Calculated properties

| Compound | Symmetry | System | Method | Remark | Result | lab value |
|---|---|---|---|---|---|---|
| monoclinic BaScNiF₇ | C2/c | - | PBE+U | - | length of lattice vector a 9.624 Å; cell parameter along the b axis 9.627 Å; c-axis length 7.756 Å; cell angle beta (conventional cell) 126.9 deg | - |
| monoclinic AsPS₃ | C2/m | - | LDA | - | calculated smallest direct gap 0.698 eV | - |
| tetragonal aluminum niobate | P-4m2 | at 12 GPa | PBEsol | - | length of lattice vector a 3.332 Å; c-axis length 4.976 Å; crystal density 5.526 g/cm3; average nearest-neighbor distance 1.885 Å; average distance from the Al site to its 4 nearest neighbors 1.880 Å | - |
| HfZrSnS6 | P3m1 | +2% biaxial strain in the (0001) plane, other dimensions held | PBE+D3(BJ) | - | average nearest-neighbor distance 2.576 Å; minimum distance from Zr to its nearest neighbors 2.571 Å; distance from Zr to its farthest first-shell neighbor 2.572 Å | - |
| BaCaTi2O6 | P4mm | - | PBE | - | C33 40.85 GPa; C44 42.26 GPa; polycrystalline shear wave velocity 3.018 km s⁻¹; Debye temperature derived from elastic moduli 423.7 K | - |
| B2 TiRu | Pm-3m | at 4.5 GPa | r²SCAN | - | V/N 14.2 Å³ per atom | TiRu (Pm-3m) at ambient pressure: volume 14.47 Å³/atom (diffraction) |
| hexagonal titanium monosilicide | P6₃/mmc | - | MACE-MPA-0 (machine-learned potential) | - | V/N 20.7 Å³ per atom | - |
| CoIr2Si6 | P-3m1 | - | PBE | - | DOS near EF (about ±0.2 eV) 0.336 states/eV per atom | - |
| BC8 carbon | - | - | PBE0@PBE | - | calculated band gap Eg 4.31 eV | C (diamond, Fd-3m): band gap 5.5 eV (298 K) |
| Ta4CN | P312 | - | PET-OMat-S (machine-learned potential) | - | bulk modulus K 276 GPa | - |
| tetragonal Pb₂BiNbO₆ | P4/mmm | - | PBEsol | - | crystal density 8.987 g/cm3; average nearest-neighbor distance 2.225 Å; length of lattice vector a 4.222 Å; c-axis length 8.418 Å; average distance from the Nb site to its 2 nearest neighbors 1.914 Å | - |
| rhombohedral CoFe | R-3m | - | r2SCAN+rVV10 | doubtful: it includes the strain energy of another functional's geometry | total-energy difference E − E_Cmmm 74.13 meV atom⁻¹ | - |